crystal, space group, system, method, remark, top zone-centre optical mode [cm⁻¹], measured
rhombohedral TlGaPAs, R3m, in the unit cell of InGaPAs, DFT-PBEsol, without LO-TO splitting, 347, -
hexagonal CdSe, -, "under uniaxial strain of +2% in the [0001] direction, other dimensions fixed", DFT-PBE, without LO-TO splitting, 165, -
wurtzite InSb, -, -, DFT (LDA), without LO-TO splitting, 182, "InSb (zinc blende, F-43m): highest zone-centre phonon 180 cm⁻¹ (Raman spectroscopy)"
trigonal SnSiC2, P3m1, ε_biax = -0.75% in the (0001) plane, DFT-PBEsol, without LO-TO splitting, 801, -
tetragonal HfSiO4, P-421m, -, DFT-PBEsol, without LO-TO splitting, 873, "HfSiO4 (I41/amd): highest zone-centre phonon 1022 cm⁻¹ (powder, Raman spectroscopy)"
orthorhombic HfWC, Pnma, -, MACE-MPA-0 (machine-learned potential), without LO-TO splitting, 554, -
Ti4SiGe3, Cm, -, MACE-MPA-0 (machine-learned potential), without LO-TO splitting, 318, -
InGaPSb, R3m, +1.5% biaxial strain in the (0001) plane, DFT-PBEsol, without LO-TO splitting, 327, -